DFT results

[GFN1-xTB (tight binding)] zinc-blende SnSi: ΔE_mix vs. Fd-3m Sn and Fd-3m Si = 230.8 meV/atom
[GW (G0W0 from PBE)] AlBNP in No. 156, +2.4% (0001) biaxial strain, out-of-plane dimension fixed: theoretical band gap = 2.2 eV
[PBE] Cu3AgI4 in No. 215: arithmetic mean of the Voigt and Reuss shear moduli = 11.18 GPa, isotropic Young's modulus in the Voigt–Reuss–Hill (VRH) scheme = 30.27 GPa, excess enthalpy over a mechanical mixture of F-43m CuI and F-43m AgI = 9.407 meV/atom, Poisson's ratio (Voigt–Reuss–Hill average) = 0.354, polycrystalline longitudinal sound velocity = 3.000 km s⁻¹, transverse sound velocity vt of the polycrystalline aggregate = 1.425 km s⁻¹
[PET-OMAD-S (machine-learned potential)] TlScSe2 in No. 140 (remark: without LO-TO splitting): highest phonon wavenumber at q = 0 (without LO–TO splitting) = 317 cm^-1
[PBEsol] Pd, under 5 GPa: volume = 14 Å³ per atom; vs experiment: Pd (Fm-3m) at ambient pressure: volume 14.71 Å³/atom (diffraction)
[GLLB-SC] zinc-blende ZnO, under 5 GPa: CBM effective mass = 0.23 m_0; vs experiment: ZnO (P63mc) at ambient pressure: electron mass 0.28 m_e (density-of-states)
[PBEsol] CdHg3S4 in No. 215: transverse sound velocity vt of the polycrystalline aggregate = 1.525 km s⁻¹, θD^el = 174.5 K
[r2SCAN] TiVC2 in No. 123: B0 = 290 GPa
[PET-OMAD-S (machine-learned potential)] spinel Li2MoO4 (remark: without LO-TO splitting): highest phonon wavenumber at q = 0 (without LO–TO splitting) = 897 cm^-1
[PET-OMAD-S (machine-learned potential)] Li3Cu in No. 221: B0 = 27 GPa
[PBEsol] TiTaCu2 in No. 225, at the lattice parameters of TiTaMo2: density of electronic states g(E) within roughly 0.2 eV on either side of the Fermi level = 1.264 states/eV per atom, Fermi velocity averaged over the Fermi surface = 1.894 10⁵ m/s, direction-averaged Drude plasma frequency = 3.326 eV, orientation-averaged ρλ product = 11.55 10⁻¹⁶ Ω m²
[r2SCAN] Nb3CN2 in No. 139: density of electronic states g(E) within roughly 0.2 eV on either side of the Fermi level = 0.456 states/eV per atom, arithmetic mean of the Voigt and Reuss shear moduli = 167.2 GPa, isotropic Young's modulus in the Voigt–Reuss–Hill (VRH) scheme = 420.7 GPa, elastic stiffness c11 = 535.5 GPa, elastic stiffness c12 = 265.5 GPa, elastic stiffness c13 = 109.0 GPa
[PET-OMAD-S (machine-learned potential)] La4P3Te in No. 221: B0 = 79 GPa
[revPBE] hexagonal diamond Si in No. 194, under 8 GPa: volume = 19 Å³ per atom; vs experiment: Si (Fd-3m) at ambient pressure: volume 20.02 Å³/atom (298 K, diffraction)
[PBEsol] Hf2Ge in I4/mcm: room-temperature resistivity = 23 μΩ·cm; vs experiment: resistivity 40 μΩ cm (polycrystal, 293 K, four-probe)
[r2SCAN] VW3N4 in P-6m2: density of electronic states g(E) within roughly 0.2 eV on either side of the Fermi level = 0.426 states/eV per atom, arithmetic mean of the Voigt and Reuss shear moduli = 203.5 GPa, isotropic Young's modulus in the Voigt–Reuss–Hill (VRH) scheme = 518.9 GPa, elastic stiffness c11 = 681.9 GPa, elastic stiffness c12 = 191.3 GPa, elastic stiffness c13 = 239.9 GPa
[PBE+D3(BJ)] CdCl2 in No. 166, +0.8% axial strain in the [11-20] direction: volume = 25 Å³ per atom; vs experiment: unstrained CdCl2 (R-3m): volume 24.94 Å³/atom (diffraction)
[PBEsol] zinc-blende BP: arithmetic mean of the Voigt and Reuss shear moduli = 163.3 GPa, isotropic Young's modulus in the Voigt–Reuss–Hill (VRH) scheme = 370.7 GPa, elastic stiffness c11 = 346.3 GPa, elastic stiffness c12 = 80.86 GPa, elastic stiffness c44 = 187.6 GPa; vs experiment: shear modulus 136 GPa, Young's modulus 324 GPa, C11 354 GPa (single crystal, picosecond interferometry at room temperature), C12 83 GPa (single crystal, picosecond interferometry at room temperature), C44 160 GPa (zincblende, 298 K, Brillouin scattering)
[HSE06] SbI in P63/mmc: theoretical band gap = 0.0 eV
[PBEsol] C15 YNi2: B0 = 133 GPa
[r2SCAN] CuAl in No. 156: product of resistivity and electron mean free path in the ab plane = 10.85 10⁻¹⁶ Ω m², bulk resistivity × MFP, c direction = 10.78 10⁻¹⁶ Ω m²
[EAM (force field)] PtCuAl3 in No. 156: elastic stiffness c44 = 21.78 GPa, Poisson's ratio (Voigt–Reuss–Hill average) = 0.431, polycrystalline longitudinal sound velocity = 3.816 km s⁻¹, transverse sound velocity vt of the polycrystalline aggregate = 1.325 km s⁻¹, θD^el = 178.8 K
[r2SCAN] hexagonal La2O2S in No. 164, +2.4% (0001) biaxial strain, out-of-plane dimension fixed: CBM effective mass = 1.00 m_0
[SevenNet-l3i5 (machine-learned potential)] YScAlN3 in No. 156 (remark: without LO-TO splitting): highest phonon wavenumber at q = 0 (without LO–TO splitting) = 701 cm^-1
[PBEsol] Ni2TlS2 in No. 139: B0 = 57 GPa
[PBEsol on HSE06 bands + spin-orbit coupling] InAlP2 in No. 156, under biaxial strain of -3% in the (0001) plane: orientation-averaged electron mobility at room temperature = 187.5 cm² V⁻¹ s⁻¹, average electron mobility in the strained plane at room temperature = 170.2 cm² V⁻¹ s⁻¹, μn (300 K, normal to strain plane) = 222.2 cm² V⁻¹ s⁻¹, μp at room temperature (isotropic average) = 172.2 cm² V⁻¹ s⁻¹, mean in-plane hole mobility at room temperature (plane of strain) = 220.2 cm² V⁻¹ s⁻¹, mobility of holes along the normal to the strained plane at room temperature = 76.00 cm² V⁻¹ s⁻¹; vs experiment: Al0.5In0.5P (alloy, F-43m): electron mobility 400 cm²/(V s) (1e+17 carriers per cm³, 300 K, n-type, Se-doped)
[PET-OMAD-S (machine-learned potential)] Ta3TiC4 in Pm-3m: arithmetic mean of the Voigt and Reuss shear moduli = 165.3 GPa, isotropic Young's modulus in the Voigt–Reuss–Hill (VRH) scheme = 416.9 GPa, frequency of the highest optical mode at Γ in the computed cell = 652.7 cm^-1, excess enthalpy over a mechanical mixture of Fm-3m TaC and Fm-3m TiC = -51.94 meV/atom, Poisson's ratio (Voigt–Reuss–Hill average) = 0.261, polycrystalline longitudinal sound velocity = 6.420 km s⁻¹
[optB88-vdW] cubic CaF2: harmonic mean of the directional hole effective masses = 2.003 m_0
[PBEsol] PbTa2O6 in No. 162 (remark: without LO-TO splitting): highest phonon wavenumber at q = 0 (without LO–TO splitting) = 751 cm^-1
[r2SCAN] W5Ti3 in No. 155: lowest optical-branch frequency at the BZ center (negative for an imaginary mode) = 90.88 cm^-1
[GFN1-xTB (tight binding)] In2PAs in No. 122 (remark: without LO-TO splitting): highest phonon wavenumber at q = 0 (without LO–TO splitting) = 335 cm^-1
[PET-OMAD-S (machine-learned potential)] Sc2InN3 in I4/mmm, -2.4% uniaxial strain along [001]: strain energy per atom = 5.950 meV/atom, σ (uniaxial, tension positive) = -7.011 GPa